{"formula": "BaZnBi2", "sg": "I4/mmm", "xc": "r2SCAN with spin-orbit coupling", "E_inv (r2SCAN, negative for inverted bands) [eV]": 0.36}
{"formula": "Ca2P2Se6", "sg": "P21/c", "xc": "DFT (r2SCAN)", "mean atomic volume [Å^3/atom]": 25.3, "measured": "volume 24.90 Å³/atom (diffraction)"}
{"formula": "BaIn2Te4", "sg": "Cccm", "case": "temperature: 300", "xc": "Boltzmann equation in PET-MAD, on a structure that the potential relaxed and DFT didn't", "Tr(κL)/3 at 300 K (BTE, ML interatomic potential) [W/(m·K)]": 1.22, "MLIP-BTE lattice thermal conductivity κL in the best-conducting direction at 300 K [W/(m·K)]": 1.64, "MLIP-BTE phonon thermal conductivity at 300 K, minimised over all directions [W/(m·K)]": 1.00, "lattice thermal conductivity anisotropy ratio κ_max/κ_min at 300 K (BTE, machine-learned potential)": 1.64, "orientation-averaged phonon thermal conductivity at 300 K excluding phonon-isotope scattering (BTE with MLIP force constants) [W/(m·K)]": 1.23, "MLIP-BTE average phonon linewidth normalized by frequency at 300 K [%]": 1.9}
{"formula": "LuNi2Pb", "sg": "Fm-3m", "xc": "PBEsol, quasi-harmonic to first order", "direction-averaged linear CTE at 300 K from PBEsol [×10⁻⁶ K⁻¹]": 17.9, "GGA-PBEsol mean Grüneisen coefficient at 300 K": 2.55, "(∂P/∂T)_V at 300 K from PBEsol [MPa/K]": 6.38}
{"formula": "YAu3F6", "sg": "P-31m", "xc": "r2SCAN, with polar phonons by Feynman's polaron", "large-polaron mass m_pol (electrons) [m0]": 1.634, "hole large-polaron effective mass [m0]": 1.781}
{"formula": "ruthenium tetroxide (RuO4)", "sg": "I-43m", "case": "no spin", "xc": "r2SCAN+rVV10", "calculated bandgap energy [eV]": 2.36}
{"formula": "KZnAs", "sg": "P63/mmc", "xc": "DFT (PBEsol)", "mean atomic volume [Å^3/atom]": 25.8, "measured": "volume 26.43 Å³/atom (diffraction)"}
{"formula": "B8 barium oxide", "xc": "DD-r2SCANH with spin-orbit coupling", "energy by which the lowest direct gap exceeds the band gap with the DD-r2SCANH functional [eV]": 0.00}
{"formula": "CsAu2F7", "sg": "P1", "xc": "DFT (r2SCAN)", "energy above the lowest-energy combination of other phases [meV/atom]": 22}
{"formula": "HfMo8Ga", "sg": "R-3m", "case": "compare: mixture", "xc": "DFT-LDA", "band gap calculated within the local density approximation [eV]": 0.00}
{"formula": "RbB2F7", "sg": "Cm", "xc": "r2SCAN+rVV10", "crystal density [g/cm³]": 2.63, "energy above the lowest-energy combination of other phases [meV/atom]": 22, "E_coh [eV atom⁻¹]": 5.12}
{"formula": "CaY3", "sg": "Pm-3m", "xc": "r2SCAN+rVV10", "E_form [eV atom⁻¹]": 0.14}
{"formula": "RbAuBr3", "sg": "C2/m", "xc": "hybrid DFT (HSE06)", "calculated bandgap energy [eV]": 0.85}
{"formula": "Mg2PdPt", "sg": "P4/mmm", "xc": "DFT (r2SCAN)", "net magnetization [μB per atom]": 0.00}
{"formula": "Hg2NbCl7", "sg": "Cc", "case": "temperature: 300, bands: hse06, carriers: holes, doping: 19", "xc": "strained cells' stresses (r2SCAN+rVV10)", "P-wave modulus M as provided to AMSET [GPa]": 24}
{"formula": "Ba3TeO6", "sg": "C2/c", "xc": "DFT (r2SCAN)", "mean atomic volume [Å^3/atom]": 16.5}
{"formula": "CuPd3O3", "sg": "Pm-3m", "xc": "DFT (r2SCAN)", "mean atomic volume [Å^3/atom]": 11.6}
{"formula": "Rb2(IO3)(NO3)", "sg": "Cm", "xc": "DFT (r2SCAN)", "crystal density [g/cm³]": 3.80, "energy above the lowest-energy combination of other phases [meV/atom]": 21, "E_coh [eV atom⁻¹]": 3.47}
{"formula": "SrIn", "sg": "Pm-3m", "xc": "r2SCAN, for the best-conducting or the mean polarisation", "lowest plasmon excitation energy (polarization-averaged or polarized along the best-conducting direction) [eV]": 10.04}
{"formula": "CaAg2As2", "sg": "I4/mmm", "xc": "DFT (r2SCAN)", "highest Γ-point phonon frequency without LO–TO splitting [cm⁻¹]": 213, "lowest optic-mode frequency ω_opt,min [cm⁻¹]": 37, "frequency ω for in-phase motion of calcium and its periodic copies [cm⁻¹]": 113}
{"formula": "CsRu2Pt2As3", "sg": "P4mm", "xc": "a learned potential, on a structure that the potential relaxed and DFT didn't", "volume after relaxation with a machine-learning interatomic potential instead of DFT [Å^3/atom]": 20.69, "ΔEf with both energy and relaxation from an ML potential instead of DFT [eV atom⁻¹]": -0.275, "MLIP energy above competing phases (MLIP-relaxed structure, no DFT relaxation) [meV/atom]": 137}
{"formula": "RbIr2Sb2", "sg": "I4/mmm", "xc": "linear response in PBEsol", "total EPC strength": 0.40}
{"formula": "mercury tungstate (HgWO4)", "sg": "C2/c", "xc": "hybrid DFT (HSE06)", "calculated bandgap energy [eV]": 3.88}
{"formula": "ZnV2TeO8", "sg": "P-4", "xc": "DFT (r2SCAN)", "mean atomic volume [Å^3/atom]": 16.8}
{"formula": "RbLuO2", "sg": "R-3m", "case": "gap: G0W0", "xc": "the Bethe-Salpeter equation (on r2SCAN's bands, from G0W0's gap)", "calculated lowest dipole-allowed excitonic transition energy (using the G_0W_0 gap) [eV]": 5.30}
{"formula": "ThPd2Si2", "sg": "I4/mmm", "xc": "phonons alone in r2SCAN, at 300 K", "mean free path of conduction electrons at 300 K with the r2SCAN meta-GGA [nm]": 7.8}
{"formula": "HgI4", "sg": "Cmcm", "xc": "r2SCAN+rVV10", "net magnetization [μB per atom]": 0.00}
{"formula": "ordered Mg0.5Zn0.5Cl2", "sg": "I-4", "xc": "rev-vdW-DF2", "mean atomic volume [Å^3/atom]": 25.9}
{"formula": "barium aluminate (BaAl2O4)", "sg": "R3", "xc": "hybrid DFT (HSE06)", "calculated bandgap energy [eV]": 5.65, "measured": "BaAl2O4 (P63): band gap 5.8 eV (approximate)"}
{"formula": "zirconium silicon selenide (ZrSiSe)", "sg": "P4/nmm", "xc": "r2SCAN, for the best-conducting or the mean polarisation", "remark": "above a zero of ε1 at 1.48 eV that is too damped to count", "lowest plasmon excitation energy (polarization-averaged or polarized along the best-conducting direction) [eV]": 19.61}
{"formula": "Sc2CuH", "sg": "I-4m2", "xc": "DFT (r2SCAN)", "E_form [eV atom⁻¹]": -0.38}
{"formula": "BaAuSb", "sg": "P-6m2", "xc": "r2SCAN+rVV10", "net magnetization [μB per atom]": 0.00}